Simulation summary

| compound | symmetry | measured | theory | result |
|---|---|---|---|---|
| LaCuSbF | P4/nmm | - | r2SCAN | formation energy from the elements -1.99 eV/atom |
| TlAsF6 (thallium hexafluoroarsenate) | R-3 | - | r2SCAN | calculated density 5.39 g/cm3; decomposition energy (negative if stable) -175 meV/atom; energy of cohesion 3.61 eV/atom |
| GeClF3 | Cmc21 | - | r2SCAN+D4 | calculated density 2.87 g/cm3; decomposition energy (negative if stable) 19 meV/atom |
| SrPdGe | P2_13 | - | PBE | calculated density 5.92 g/cm3; decomposition energy (negative if stable) -13 meV/atom; energy of cohesion 3.76 eV/atom; DOS at the Fermi level 0.23 per eV per atom |
| RbNa2ScF6 | P31c | - | r2SCAN | V/N 15.1 Å^3/atom |
| NaHg2 | P6/mmm | formation enthalpy = -75.32 kJ/mol (powder, calorimetry) | r2SCAN | formation energy from the elements -0.27 eV/atom |
| NaAgO2 | C2/m | - | r2SCAN | V/N 12.9 Å^3/atom |
| Y2OsC2 | Pnma | - | r2SCAN | calculated density 8.04 g/cm3; decomposition energy (negative if stable) -38 meV/atom; energy of cohesion 6.81 eV/atom; DOS at the Fermi level 0.49 per eV per atom |